formula & space group & experimental value & method & result \\
\hline
BiKCl6 & R-3m & - & HSE06 & theoretical lowest direct bandgap 1.908 eV \\
C12H10N2Te2 & P1 & - & HISS & theoretical lowest direct bandgap 2.751 eV \\
C7H6N4S & P-1 & - & HSE06+D3(BJ) & theoretical lowest direct bandgap 2.959 eV \\
scheelite-type lutetium orthovanadate & - & LuVO4 (I41/amd): band gap = 3.87 eV (luminescence excitation spectra) & DSH & theoretical lowest direct bandgap 5.222 eV; optical transition energy (median) 9.596 eV \\